DFT results

With GGA-PBEsol, we obtain for Na4BN2Cl (P4/mmm) an energy of formation of -0.70 eV/atom.
With PET-OMAD-S (machine-learned potential), we obtain for AlBAs2 (Pmma) (remark: doubtful: it includes the strain energy of another functional's geometry) an energy of formation of 0.43 eV/atom.
With SevenNet-l3i5 (machine-learned potential), we obtain for ZrSi5Ge6 (Cm) an energy of formation of 0.08 eV/atom.
Calculations on AlB2N3 (Fmm2) with DFT-LDA (remark: doubtful: it includes the strain energy of another functional's geometry) yield an energy of formation of -1.20 eV/atom.
Calculations on CaMgCo2Al8 (Cmmm) with WC (remark: doubtful: it includes the strain energy of another functional's geometry) yield an energy of formation of -0.31 eV/atom.
With SevenNet-l3i5 (machine-learned potential), we obtain for PbSiC2 (P3m1) an energy of formation of 0.84 eV/atom.
Calculations on In3AlSb4 (Cm) (Cm order with 42% unlike pairs) with optB88-vdW (remark: doubtful: it includes the strain energy of another functional's geometry) yield an energy of formation of -0.12 eV/atom.
With rev-vdW-DF2, we obtain for VSnS2Se2 (P3m1) an energy of formation of -0.55 eV/atom.
With LAK, we obtain for Sr2PbTiO6 (P4mm) (remark: doubtful: it includes the strain energy of another functional's geometry) an energy of formation of -2.65 eV/atom.
With GGA-PBEsol, we obtain for ScTaO4 (Cmc21) (remark: doubtful: it includes the strain energy of another functional's geometry) an energy of formation of -3.11 eV/atom.
Calculations on HfSnS4 (C2/m) with vdW-DF-cx (remark: doubtful: it includes the strain energy of another functional's geometry) yield an energy of formation of -1.08 eV/atom.
Calculations on Ga2InN3 (P63mc) with GGA-PBE yield an energy of formation of -0.19 eV/atom.
Calculations on PbSb4Te7 (P-3m1) with MACE-MPA-0 (machine-learned potential) (remark: doubtful: it includes the strain energy of another functional's geometry) yield an energy of formation of -0.19 eV/atom.
With GGA-PBEsol, we obtain for AlBN2 (P3m1) an energy of formation of -1.06 eV/atom.
Calculations on Rb2TiCl4Br2 (Imm2) with r²SCAN (remark: doubtful: it includes the strain energy of another functional's geometry) yield an energy of formation of -2.01 eV/atom.
Calculations on RuCo3 (P-6m2) with r²SCAN (remark: doubtful: it includes the strain energy of another functional's geometry) yield an energy of formation of 0.14 eV/atom.
When WO3 (P21/c) is measured, the formation enthalpy is -842.9 kJ/mol. With revPBE, we obtain for tetragonal WO3 (P4/nmm) (remark: doubtful: it includes the strain energy of another functional's geometry) an energy of formation of -2.01 eV/atom.
Calculations on AgZn2GaS4 (Pmn21) with PBEsol+D3(BJ) (remark: doubtful: it includes the strain energy of another functional's geometry) yield an energy of formation of -0.70 eV/atom.
With r²SCAN, we obtain for Ag2LiScCl6 (Fm-3m) an energy of formation of -1.42 eV/atom.
With GGA-PBE, we obtain for Pb3ZrTi2Se9 (P-3m1) an energy of formation of -0.67 eV/atom.
With PET-OMat-S (machine-learned potential), we obtain for HgZnSe2 (P-4m2) (remark: doubtful: it includes the strain energy of another functional's geometry) an energy of formation of -0.42 eV/atom.
With GGA-PBE, we obtain for Cd7S5Se2 (R3m) (remark: doubtful: it includes the strain energy of another functional's geometry) an energy of formation of -0.62 eV/atom.
With PBEsol+D3, we obtain for Cs2Sn2Cl3Br3 (P-4m2) (remark: doubtful: it includes the strain energy of another functional's geometry) an energy of formation of -1.71 eV/atom.
With GGA-PBEsol, we obtain for SmNiFeSn2 (I-4m2) an energy of formation of -0.29 eV/atom.
Calculations on Al4As3P (P-43m) with GGA-PBE yield an energy of formation of -0.52 eV/atom.
Calculations on WMoO6 (P4/nmm) (P4/nmm order with 100% unlike pairs) with r²SCAN yield an energy of formation of -2.17 eV/atom.
With WC, we obtain for Li2BiNbO6 (P4/m) (remark: doubtful: it includes the strain energy of another functional's geometry) an energy of formation of -1.75 eV/atom.
With DFT-LDA, we obtain for Ga2PSb (R3m) an energy of formation of -0.18 eV/atom.
With SCAN, we obtain for Y2ScGaN4 (R3m) (remark: doubtful: it includes the strain energy of another functional's geometry) an energy of formation of -1.52 eV/atom.
As measured, VN (Fm-3m) has a formation enthalpy of -217.1 kJ/mol (298.15 K). Calculations on VN (P4/nmm) with rSCAN yield an energy of formation of -1.20 eV/atom.
With PBE+rVV10L, we obtain for Nb2SeTe3 (P3m1) an energy of formation of -0.53 eV/atom.
With GGA-PBE, we obtain for BaPbHf2O6 (P4/mmm) (remark: doubtful: it includes the strain energy of another functional's geometry) an energy of formation of -3.01 eV/atom.